Simulation summary

At the PBE level, cubic Be<sub>15</sub>V<sub>6</sub>Cu<sub>8</sub> (space group Fm-3m) shows an a-axis lattice constant of 10.53 Å.

At the PBEsol level, orthorhombic Au<sub>3</sub>AgCu<sub>4</sub>Sn<sub>4</sub> (space group Amm2) shows a density of states within about 0.4 eV of the Fermi energy of 0.317 states/eV per atom.

At the PET-OMAD-S (machine-learned potential) level, NiInCu (space group I4mm) (at 3 GPa) shows a V/N of 13.6 Å³/atom.

According to LDA, tetragonal RuCuAl<sub>2</sub> (space group P4/mmm) (-3% biaxial strain in the (100) plane) has a density of states within about 0.2 eV of the Fermi energy of 0.286 states/eV per atom, an average v<sub>F</sub> of 6.824 10⁵ m/s, an E<sub>strained</sub> − E<sub>unstrained</sub> of 20.30 meV/atom and a mean in-plane stress σ<sub>∥</sub> (positive = tensile) of -8.782 GPa.

According to HSE06@PBE, cubic double perovskite strontium zinc tungstate (at 8 GPa) has a theoretical smallest direct gap of 4.960 eV.

According to PBE+U, Pb5Ti3Mn2O15 (space group Pmm2) has an a-axis lattice constant of 3.828 Å, a length of lattice vector b of 19.20 Å and a unit-cell parameter c of 4.587 Å.

At the PBE level, orthorhombic Y<sub>3</sub>NbO<sub>7</sub> (space group Cmmm) (on the lattice of La3NbO7) shows a mean nearest-neighbour (NN) spacing of 2.179 Å and a mean radius of the first coordination shell around the yttrium site of 2.499 Å.

According to PBEsol, TlGaP2 (space group R3m) (on the lattice of TlInP2) (remark: without LO-TO splitting) has a maximum zone-center phonon frequency (no LO-TO splitting) of 292 cm-1.

According to PBEsol, monoclinic lithium iron(III) diphosphate (space group P2<sub>1</sub>) (-1.5% biaxial strain in the (001) plane) has a net spin moment of 0.45 μB/atom.

At the GW (G₀W₀@PBE) level, 3R-molybdenum(IV) selenide shows a theoretical band gap of 1.25 eV. In the lab, MoSe2 (3-layer polytype, R3m) shows an optical gap of 1.51 eV (nanostructure, 2 layers, photoluminescence).

According to PBE+U, K2Co3O4 (space group C2/c) has an a-axis lattice constant of 14.94 Å, a length of lattice vector b of 6.455 Å, a unit-cell parameter c of 5.763 Å and a lattice angle β of the conventional cell of 103.5 °.

At the SevenNet-0 (machine-learned potential) level, BaCuOF (space group P4/nmm) shows a V/N of 16.3 Å³/atom.

At the PBEsol level, Ca4Bi2O (space group I4/mmm) shows a V/N of 25.9 Å³/atom.

At the PET-OMat-S (machine-learned potential) level, tetragonal Cd<sub>2</sub>ZnTe<sub>3</sub> (space group I-4m2) shows a Hill shear modulus of 15.45 GPa, a modulus of elasticity (Hill average) of 40.64 GPa, a C11 of 60.73 GPa, a C12 of 18.20 GPa, a C13 of 30.61 GPa and a C33 of 49.88 GPa.

At the PBE+D3(BJ) level, trigonal MoSSe (space group P3m1) shows a V/N of 18.4 Å³/atom.

According to PBE, monoclinic ordered Ga<sub>0.75</sub>Al<sub>0.25</sub>N (space group Cm) has an a-axis lattice constant of 11.77 Å, a length of lattice vector b of 3.195 Å, a unit-cell parameter c of 5.532 Å, a density of 5.285 g/cm^3, a mean nearest-neighbour (NN) spacing of 1.936 Å and a lattice angle β of the conventional cell of 118.0 °.